Computed values

Nb<sub>2</sub>WMo<sub>2</sub> in I4/mmm was studied in PBE, where its E<sub>f</sub> equals -0.1 eV per atom. Within PBE, Hf<sub>2</sub>ZrTaSi<sub>8</sub> in C222 is found to have an E<sub>f</sub> of -0.5 eV per atom. In<sub>2</sub>AlGaAs<sub>3</sub>Sb in Pmm2 was studied in LDA, where its E<sub>f</sub> equals -0.2 eV per atom. Within PBE+D3(BJ), GePbCSn in R3m is found to have an E<sub>f</sub> of 0.8 eV per atom. cubic palladium diselenide was studied in MACE-MPA-0 (machine-learned potential), where its E<sub>f</sub> equals -0.3 eV per atom. Al<sub>4</sub>As<sub>3</sub>PO<sub>16</sub> in I-4 was studied in PBE+D3, where its E<sub>f</sub> equals -2.0 eV per atom. Ga<sub>4</sub>P<sub>3</sub>N in Cm was studied in r2SCAN, where its E<sub>f</sub> equals -0.3 eV per atom. Within r2SCAN, ordered Sn<sub>0.2</sub>Ge<sub>0.8</sub>Te in Cm is found to have an E<sub>f</sub> of -0.1 eV per atom. Al3P2As in Imm2 was studied in PET-MAD-S 1.6 (machine-learned potential), where its E<sub>f</sub> equals -0.7 eV per atom. Within PET-OMAD-S (machine-learned potential), In<sub>2</sub>GaAl<sub>2</sub>As<sub>5</sub> in R3m is found to have an E<sub>f</sub> of -0.3 eV per atom. Ga4P2AsSb in R3m was studied in PBE+D3 (remark: doubtful: it includes the strain energy of another functional's geometry), where its E<sub>f</sub> equals -0.3 eV per atom. Within r2SCAN, In<sub>3</sub>PAsSb in Imm2 is found to have an E<sub>f</sub> of -0.3 eV per atom. Within PBEsol, La<sub>2</sub>ScInO<sub>6</sub> in P2<sub>1</sub>/c is found to have an E<sub>f</sub> of -3.1 eV per atom. Within LDA, a sheet of WMoTe4 in Cm (1 layer) (remark: doubtful: it includes the strain energy of another functional's geometry) is found to have an E<sub>f</sub> of -0.1 eV per atom. Pt<sub>6</sub>NiPdSi<sub>8</sub> in Pm was studied in PBEsol, where its E<sub>f</sub> equals -0.7 eV per atom. Within rev-vdW-DF2, an isolated sheet of MoReS<sub>4</sub> in Cc (1L) is found to have an E<sub>f</sub> of -0.7 eV per atom. tetragonal WO3 in P4/ncc was studied in PBEsol, where its E<sub>f</sub> equals -2.2 eV per atom. In experiments on WO3 (P21/c), the formation enthalpy is -842.9 kJ/mol. GaB<sub>3</sub>Sb<sub>2</sub>P<sub>2</sub> in Cmm2 was studied in LDA, where its E<sub>f</sub> equals 0.2 eV per atom. cadmium gallium oxide in R3m was studied in MACE-MPA-0 (machine-learned potential), where its E<sub>f</sub> equals -1.7 eV per atom. As measured, CdGa2O4 (cubic) has a formation enthalpy of -1355.6 kJ/mol (298 K). MgZn3S3Se in Amm2 was studied in PBE, where its E<sub>f</sub> equals -0.9 eV per atom. Within r2SCAN, Ti<sub>2</sub>NF<sub>2</sub>Br in Pmmm (remark: doubtful: it includes the strain energy of another functional's geometry) is found to have an E<sub>f</sub> of -2.4 eV per atom. Ta<sub>3</sub>AlSi<sub>2</sub>C<sub>5</sub> in Cm was studied in PBEsol, where its E<sub>f</sub> equals 0.1 eV per atom. HfNb5N6 in P-6m2 was studied in r2SCAN, where its E<sub>f</sub> equals -1.4 eV per atom. Within PBE, sodium metaaluminate in P4<sub>1</sub>2<sub>1</sub>2 is found to have an E<sub>f</sub> of -2.6 eV per atom. In experiments on NaAlO2 (Pna21), the formation enthalpy is -1135.1 kJ/mol (298 K).